Computed values

Compound & Space group & System & Theory & Remark & Result & observed \\
\hline
Nb6PtAu & #200 & - & r2SCAN+rVV10 & - & mean density of states in a window of roughly ±0.4 eV centred on EF 1.038 states/eV per atom; G_VRH 85.06 GPa; Young's modulus E in the Hill approximation 225.1 GPa; ΔH_mix relative to Nb3Au (Pm-3n) and Nb3Pt (Pm-3n) -3.015 meV per atom; Poisson's ratio νH in the Hill approximation 0.323; longitudinal wave velocity of the polycrystalline aggregate 5.395 km/s & - \\
NaBiF4 & R-3m & (11-20) surface, 4.1 Å film & PBEsol+D3(BJ) & - & ionization energy 6.7 eV & - \\
LiAg2 & - & (001) film, about 14 Å thick ({0001} on the underlying hexagonal axes), with Cu for the outermost Ag & PBE+D3(BJ) & - & workfunction 3.7 eV & - \\
SrCaF4 & #123 & - & HSE06@PBE & - & theoretical largest energy gap near the Fermi level 8.889 eV; theoretical HOMO-LUMO gap 8.889 eV & - \\
(100)-oriented SnSb surface & #123 & 18.6 Å slab & PW91 & doubtful: it includes the strain energy of another functional's geometry & specific surface energy 0.4 J m⁻² & - \\
HgSO4 & #31 & - & LDA & - & theoretical band gap Eg 1.3 eV & band gap 4.13 eV (298 K, UV-Vis-NIR transmittance) \\
Hf4ZrSe10 & C2/m & sheet, 1 layer & vdW-DF-C09 & - & EA 5.1 eV & - \\
MnP2SnS6 & #5 & nanosheet, 1-layer slab & r2SCAN+rVV10 & - & CBM effective mass 1.27 mₑ & - \\
(010)-oriented BaGa2As2 surface & #14 & 10.1 Å slab & PBE & - & specific surface energy 0.7 J m⁻² & - \\
PdNi7Ge4Si4 & Pm & - & r2SCAN & - & lattice parameter along the a axis 5.309 Å; unit-cell edge length b 6.781 Å; lattice constant c 5.770 Å & - \\
(010)-oriented monoclinic NaOH surface & #11 & 15.2 Å slab & PBE+D3 & doubtful: it includes the strain energy of another functional's geometry & specific surface energy 0.7 J m⁻² & - \\
W3MoS2Se6 & #6 & - & PBE+D3(BJ) & - & lattice parameter along the a axis 5.620 Å; unit-cell edge length b 3.248 Å; lattice constant c 12.66 Å & - \\